Calculated properties

| formula | symmetry | case | theory | remark | result | observed |
|---|---|---|---|---|---|---|
| paraelectric BaAl$_2$O$_4$ | - | under uniaxial strain of +1.5% in the [1-100] direction | DFT (r2SCAN) | - | calculated smallest direct gap 4.657 eV | BaAl2O4 (P63): optical gap = 6.5 eV (roughly, at 10 K, by ultraviolet excitation spectroscopy, on a powder) |
| BaCaZnBi$_2$ intermetallic | Cmc2$_1$ | biaxial ε$_∥$ = +0.5%, (001) plane | HSE12 | - | calculated band gap 0.57 eV | - |
| TaNb$_2$ intermetallic | P4/mmm | - | hybrid DFT (HSE06) | - | volume 17.9 Å³/atom | - |
| aluminum indium tin oxide Al$_3$InSnO$_8$ | Cm | - | DFT (r2SCAN) | - | static permittivity 8.9 | - |
| indium aluminum phosphide In$_4$Al$_3$P$_7$ | R3m | - | DFT-PBEsol | - | energy of formation -0.34 eV/atom | - |
| Pt9Al2Sn | P-3m1 | - | DFT-PBEsol | - | energy of formation -0.60 eV/atom | - |
| SnCoGe | F-43m | - | AM05 | without LO-TO splitting | top optical phonon 203 cm-1 | - |
| anticotunnite Li$_2$O | - | under uniaxial strain of -0.8% in the [100] direction | LC-ωPBE | - | calculated smallest direct gap 13.24 eV | - |
| AcCuTeO$_6$ | P312 | strained +1.2% in shear between [11-20] and [0001] | hybrid DFT (HSE06) | - | mean distance to the nearest neighbour 1.990 Å; shortest distance from O to its first shell of neighbours 1.917 Å; longest distance from O to its first shell of neighbours 1.984 Å | - |
| ordered Sn$_{0.75}$Ge$_{0.25}$O$_2$ | P-4m2 | +2% biaxial strain parallel to (110), zero out-of-plane strain | GW (G₀W₀@r²SCAN) | - | calculated band gap 2.64 eV | - |
| Ag$_2$SiS$_3$ | Cc | under uniaxial strain of -1% in the [010] direction | DFT-PBEsol | without LO-TO splitting | top optical phonon 563 cm-1 | - |
| ordered In$_{0.25}$Al$_{0.75}$P | Cm | - | hybrid DFT (HSE06) | - | calculated smallest direct gap 2.430 eV | - |
| Ti3SnO8 | C222 | - | DFT-PBEsol | - | calculated band gap 2.39 eV | - |
| nickel tantalum antimonide Ni$_6$TaSb | Cmmm | - | PET-OMat-S (machine-learned potential) | without LO-TO splitting | top optical phonon 260 cm-1 | - |
| Y4PAsBiSb | P2/m | - | hybrid DFT (HSE06) | without LO-TO splitting | top optical phonon 249 cm-1 | - |
| IrSF | P3m1 | at 2 GPa | HSE06+D3 | - | calculated smallest direct gap 3.217 eV | - |